Computed values

At the r²SCAN+rVV10 level, P$_{2}$S$_{3}$ (P2/c) shows an average volume per atom of 22.8 Å³ per atom.
At the revTPSS level, TaW4Ru (P4mm) shows an average volume per atom of 15.6 Å³ per atom.
According to HSE06, LaBiO3 (R-3) has an average volume per atom of 17.6 Å³ per atom.
According to PBEsol, LiMg4Pd4GeSb3 (R3m) has an average volume per atom of 18.8 Å³ per atom.
According to r2SCAN, MgAuSb (F$\bar{4}$3m) has an average volume per atom of 22.6 Å³ per atom.
According to r2SCAN, Be$_{2}$(BO$_{3}$)F (R32) has an average volume per atom of 10.1 Å³ per atom. When Be2(BO3)F (C2/c) is measured, the volume is 10.13 Å³/atom (diffraction).
At the r²SCAN+U level, CaTa4O11 (P6322) shows an average volume per atom of 12.9 Å³ per atom. In experiments on it, the volume is 12.81 Å³/atom (diffraction).
At the r2SCAN level, Rb$_{4}$Au$_{3}$Br (Im$\bar{3}$m) shows an average volume per atom of 35.1 Å³ per atom.
At the r2SCAN level, KCdAlTe$_{3}$ (C2/c) shows an average volume per atom of 35.8 Å³ per atom.
At the HSE06 level, Sb$_{2}$TeO$_{8}$ (P2$_{1}$/c) shows an average volume per atom of 11.4 Å³ per atom.
According to r2SCAN, RbKHfTaON$_{3}$ (Pbca) has an average volume per atom of 19.2 Å³ per atom.
According to rev-vdW-DF2, IrGe$_{2}$ (Fm$\bar{3}$m) has an average volume per atom of 17.6 Å³ per atom.
At the r2SCAN level, Ru$_{2}$ZrSi (Fm$\bar{3}$m) shows an average volume per atom of 14.7 Å³ per atom.
According to HSE06, BiFeO$_{3}$ (Cc) has an average volume per atom of 13.7 Å³ per atom. When BiFeO3 (R3c) is measured, the volume is 12.47 Å³/atom (295 K, diffraction).
According to r²SCAN+U, SmVO4 (P21/c) has an average volume per atom of 12.9 Å³ per atom. Measurements on SmVO4 (I41/amd) find a volume of 13.89 Å³/atom (diffraction).
According to r2SCAN, Mg2Cu2Be15 (R-3m) has an average volume per atom of 9.7 Å³ per atom.
At the r2SCAN level, Hf$_{2}$CH$_{2}$ (P$\bar{3}$m1) shows an average volume per atom of 10.2 Å³ per atom.
According to r2SCAN, Ti$_{4}$MoN$_{2}$ (I4/mmm) has an average volume per atom of 12.5 Å³ per atom.
At the r²SCAN+U level, YbCuO$_{2}$ (R$\bar{3}$m) shows an average volume per atom of 14.7 Å³ per atom.
According to r2SCAN, PmCu$_{2}$BS$_{4}$ (I$\bar{4}$2m) has an average volume per atom of 16.9 Å³ per atom.
At the r2SCAN level, RaTaO$_{3}$ (Pm$\bar{3}$m) shows an average volume per atom of 14.1 Å³ per atom.
At the r²SCAN+rVV10 level, Hg$_{2}$In$_{4}$O$_{2}$SeS$_{4}$Cl$_{2}$ (Pm) shows an average volume per atom of 23.5 Å³ per atom.
According to HSE06, Zn$_{5}$BeSe$_{4}$Br$_{4}$ (P222) has an average volume per atom of 27.7 Å³ per atom.
At the r²SCAN+U level, Ni2Al2Ge2O9 (P-3c1) shows an average volume per atom of 9.2 Å³ per atom.